HSE06 gives a v(Al)[0] center (site 1 of 3) in PtAgCuAl3 (space group Pmm2, orthorhombic) (supercell of 24 atoms) a near-Fermi-level density of states (DOS, window half-width ≈ 0.4 eV) of 0.327 states/eV per atom.
LDA gives a Pb(Ga) center in La4GaSn3 (space group Pmm2, orthorhombic) (on 1 of 4 sublattice sites) a near-Fermi-level density of states (DOS, window half-width ≈ 0.4 eV) of 0.795 states/eV per atom.
PET-OMAD-S (machine-learned potential) gives a neutral Zn-on-Sb antisite (site 2 of 3) in Y2ZnSb4 (space group P-4m2) (28-atom cell, from the pure elements) an E_form of 0.6 eV.
WC gives Ag2IrF6 (space group P-31m, trigonal) a near-Fermi-level density of states (DOS, window half-width ≈ 0.4 eV) of 0.638 states/eV per atom, a spin polarisation in the vicinity of the Fermi level of -41.40 % and a highest spin magnetic moment among all atomic sites of 0.620 Bohr magnetons.
LDA gives a Pt(i)[0] center in Sr2Pt3Sn (space group R-3m, rhombohedral) (supercell of 24 atoms) a near-Fermi-level density of states (DOS, window half-width ≈ 0.4 eV) of 0.436 states/eV per atom.
r2SCAN+SOC predicts that the (110) surface of Sn4GeTe5 (space group I4, tetragonal) (film thickness 13.9 Å) has a conduction band minimum below the vacuum level of 3.6 eV.
PBEsol gives Mg substituting for In (site 1 of 6) in In6N3PAs2 (space group P3m1) (1 in 18) a ΔE_sub of -0.6 eV.
MGGAC gives the (0001) surface of triiron aluminide (Fe3Al) (space group P6_3/mmc, hexagonal) (film thickness 10.3 Å) a WF of 4.9 eV.
SOGGA predicts that a v(Ga)[0] center in YbGa2Al2 (space group I4/mmm, tetragonal) (25-atom cell, chemical potentials of the pure elements) (remark: doubtful: it includes the strain energy of another functional's geometry) has an E_form of 1.0 eV.
MN15 predicts that Ir substituting for Ta in Ba2BiTaO6 (space group R-3) (1 in 4) (remark: doubtful) has a calculated largest gap near EF of 2.908 eV. Measurements on Ba2BiTaO6 (R-3) find a band gap of 3.2 eV (film, 40 nm, optical absorption).
LDA gives a Si(Sn) center (site 3 of 3) in Sn3Ge4 (space group P-1, triclinic) (on 1 of 12 sublattice sites) (remark: doubtful: it includes the strain energy of another functional's geometry) a ΔE_sub of 0.1 eV.
PET-OMAD-S (machine-learned potential) gives Mg2CdSe2Te (space group Cmc2_1, orthorhombic) a formation energy per atom of -0.9 eV per atom.
HSE12 gives the (110) surface of MoNiAu2 (space group P4mm, tetragonal) (film thickness 3.9 Å) (remark: doubtful: it includes the strain energy of another functional's geometry) an E_surf of 1.5 J/m².
HSE06 gives the (010) surface of CaMg2S3 (space group Immm, orthorhombic) (film thickness 13.5 Å) a conduction band minimum below the vacuum level of 1.7 eV.
MACE-MPA-0 (machine-learned potential) gives Ni substituting for Pd (site 1 of 2) in Pd3Au12In (space group P4/mmm) (1 in 6) a ΔE_sub of 0.7 eV.
LAK gives the (001) surface of rock-salt lead polonide (film thickness 9.9 Å) an E_vac − E_VBM of 4.4 eV.